Formula & Symmetry & System & lab value & Method & Result \\
\hline
LaScGa2 & Fm-3m & (110) surface plane, 10.0 Å film & - & HISS & density of states N(E) averaged over approximately EF ± 0.2 eV 0.519 states/eV per atom \\
NbAl2W12 & I4/m & - & - & SevenNet-l3i5 (machine-learned potential) & average volume per atom 16.2 Å³/atom \\
MnRhNiGa & F-43m & (110) surface plane, 8.3 Å film & - & r²SCAN+rVV10 & net magnetization 1.19 μB/atom \\
iron germanide (FeGe) & Pm-3m & - & FeGe (P213): volume 12.89 Å³/atom (diffraction) & MACE-MPA-0 (machine-learned potential) & average volume per atom 11.7 Å³/atom \\
Pd2AgS3 & P-3m1 & - & - & r²SCAN & lattice constant a 7.026 Å; unit-cell edge length c 5.168 Å \\
Fe14AlSi & P4/mmm & neutral iron vacancy (site 4 of 5), 32-atom cell & - & r²SCAN+rVV10 & density of states N(E) averaged over approximately EF ± 0.4 eV 0.590 states/eV per atom; spin polarization P close to the Fermi level -41.39 %; M_tot per cell 69.18 μB; maximum local spin moment 2.878 μB \\
CdInGaSiAs4 & I-4 & - & - & WC & ΔH_mix relative to CdIn2SiAs4 (I-42m) and CdGa2SiAs4 (I-42m) -1.400 meV/atom \\
TiCu4 & Pnma & (100) surface, 4.5 Å film & - & r²SCAN+D3(BJ) & density of states N(E) averaged over approximately EF ± 0.4 eV 0.611 states/eV per atom \\